C15 Ni2La in Fd-3m, cubic
functional: AM05
volume: 15.7 Å³ per atom
measured: volume = 16.80 Å³/atom (diffraction)

Sc3Al5 in Cmmm, orthorhombic
functional: PET-OMAD-S (machine-learned potential)
volume: 18.0 Å³ per atom

Mn2VSi in P4/mmm, tetragonal, +3% biaxial strain in the (001) plane
functional: vdW-DF2
volume: 12.4 Å³ per atom

vacancy-ordered double perovskite PtCs2I6, +0.75% biaxial strain in the (111) plane
functional: PET-MAD-S 1.6 (machine-learned potential)
volume: 42.9 Å³ per atom
measured: unstrained PtCs2I6 (Fm-3m): volume = 38.59 Å³/atom (diffraction)

Hg2CdMgTe4 in P4mm, tetragonal
functional: BEEF-vdW
volume: 29.8 Å³ per atom

Zr2La2O7 in C2/m, monoclinic, -1.5% biaxial strain in the (001) plane
functional: SevenNet-l3i5 (machine-learned potential)
volume: 18.5 Å³ per atom
measured: unstrained Zr2La2O7 (Fd-3m): volume = 14.35 Å³/atom (diffraction)

langasite-type Ca3Al3Si2TaO14
functional: DFT-HSE06
volume: 12.0 Å³ per atom

TaNaO3 in Cmmm, orthorhombic
functional: DFT-HSE06
volume: 12.8 Å³ per atom
measured: TaNaO3 (Pnma): volume = 11.74 Å³/atom (diffraction)

Rb2NbBr2I4 in C2/m, +1.5% uniaxial strain along [100]
functional: DFT-r2SCAN
volume: 39.5 Å³ per atom

AlCd2AgSe4 in P1, triclinic, P1 order with 58% unlike pairs
functional: DFT-HSE06
volume: 26.9 Å³ per atom

KInBiH in P3m1
functional: vdW-DF2
volume: 32.3 Å³ per atom

HgCdCu4Cl8 in Amm2, orthorhombic
functional: DFT (LDA)
volume: 20.7 Å³ per atom